DFT results

NbMoN2 in P-6m2, under 7.5 GPa pressure
functional: GGA-PBEsol
lowest optical phonon at the zone centre (negative if imaginary): 193.0 cm⁻¹

ferroelectric orthorhombic ZrO2
functional: RPBE
remark: doubtful: it includes the strain energy of another functional's geometry
energy relative to the fluorite structure: -59.45 meV/atom

Bi2RuAlO6 in P4/mmm
functional: LAK
remark: doubtful: it includes the strain energy of another functional's geometry
formation energy: -1.53 eV per atom

TiWSn4 in Fdd2, +4.5% biaxial strain in the (001) plane
functional: GGA-PBE
volume: 23.3 Å³ per atom

spinel HgCr2S4
functional: GGA-PBEsol
volume: 18.8 Å³ per atom

WCrO6 in P6/mmm
functional: DFT-LDA
formation energy: -1.99 eV per atom

Ti2HfCN2 in P3m1, +2.4% biaxial strain in (0001), no Poisson relaxation
functional: PET-OMat-S (machine-learned potential)
energy relative to the unstrained cell: 21.87 meV/atom
mean in-plane stress, positive in tension: 13.14 GPa

LaGe2SbTe5 in P3m1
functional: DFT-LDA
computed smallest direct gap: 0.668 eV

TiMoSSe3 in P3m1, -1% biaxial strain in the (0001) plane
functional: PBE+D3(BJ)
strain normal to the (0001) plane: 0.476 %

Ti4Si3Ge in Fmmm, +2.4% uniaxial strain along [001]
functional: MACE-MPA-0 (machine-learned potential)
energy relative to the unstrained cell: 1.731 meV/atom
uniaxial stress, positive in tension: 1.629 GPa

PbSnSTe in P4/mmm
functional: PW91
computed band gap: 0.00 eV

Ge2BiSb3Te8 in Pm, ε_biax = +2% in the (001) plane
functional: rev-vdW-DF2
lattice constant a: 7.606 Å
lattice constant b: 4.380 Å
lattice constant c: 13.76 Å
density: 6.419 g/cm³
mean distance to the nearest neighbour: 3.004 Å
shortest distance from Ge to its first shell of neighbours: 2.872 Å

RuCuBC in Amm2
functional: GGA-PBEsol
density of states within about 0.2 eV of the Fermi level: 0.444 states/eV per atom
mean Fermi velocity: 3.539 10⁵ m/s

K4PCl in R-3m
functional: PW91
remark: doubtful
density of states within about 0.2 eV of the Fermi level: 0.108 states/eV per atom

layered perovskite Sr2MoO4 in I4/mmm, +1.2% uniaxial strain parallel to [100]
functional: PET-OMat-S (machine-learned potential)
volume: 15.0 Å³ per atom

Bi in P4/nmm
functional: GGA-PBEsol
volume: 33.3 Å³ per atom
experiment: Bi (R-3m): volume 35.07 Å³/atom (78 K, diffraction)

Pd5B in I4/mmm
functional: WC
density of states within about 0.2 eV of the Fermi level: 0.711 states/eV per atom

Cd2Nb in Fddd, in the unit cell of Mg2Nb
functional: GGA-PBE
density of states within about 0.4 eV of the Fermi level: 0.702 states/eV per atom

Li2PbTiSe4 in Pmm2
functional: PET-OMat-S (machine-learned potential)
volume: 23.2 Å³ per atom

MgHgSeTe in Pmm2
functional: GGA-PBEsol
computed smallest direct gap: 0.388 eV

CuAlCr4S8 in F-43m, +0.5% biaxial strain in the (111) plane
functional: GGA-PBE
magnetic moment: 0.86 μB per atom

LuLaRu6Si4 in P6/mmm, ε_biax = -1% in the (0001) plane
functional: r²SCAN
strain normal to the (0001) plane: 0.878 %

rock-salt KCl in Fm-3m
functional: SevenNet-0 (machine-learned potential)
bulk modulus: 13 GPa
experiment: bulk modulus 17.35 GPa (NaCl structure, ultrasonic)

SrPbTi2S6 in P4/mmm
functional: GGA-PBE
computed band gap: 0.00 eV

TiMn3O6 in R3
functional: GGA-PBEsol
formation energy: -2.05 eV per atom

defect chalcopyrite CdAl2S4, ε_biax = +2% in the (110) plane
functional: rev-vdW-DF2
energy relative to the unstrained cell: 4.698 meV/atom
mean in-plane stress, positive in tension: 1.663 GPa

Na2ZnO2 in Ibam
functional: DFT-LDA
volume: 12.6 Å³ per atom

alpha-SnO, ε_biax = +1.6% in the (001) plane
functional: PBE+D3(BJ)
strain normal to the (001) plane: -1.131 %

Sn2SiGeO8 in Pmmm, -0.5% uniaxial strain parallel to [100]
functional: r²SCAN
longest distance from Sn to its first shell of neighbours: 2.050 Å
mean transverse strain: 0.178 %

WS2 in P6_3/mmc, ε_biax = +2% in the (0001) plane
functional: GW (G₀W₀@LDA)
computed band gap: 1.22 eV
experiment: unstrained WS2 (2H, P63/mmc): band gap 1.3 eV (bulk)

SnGe9Si2 in P3m1, ε_biax = -1.2% in the (0001) plane
functional: CHGNet 0.3.0 (machine-learned potential)
volume: 23.9 Å³ per atom

In4PAs2Sb in R3m
functional: GGA-PBEsol
lattice constant a: 4.343 Å
lattice constant c: 42.67 Å
density: 5.444 g/cm³
mean distance to the nearest neighbour: 2.627 Å
shortest distance from In to its first shell of neighbours: 2.556 Å
longest distance from In to its first shell of neighbours: 2.814 Å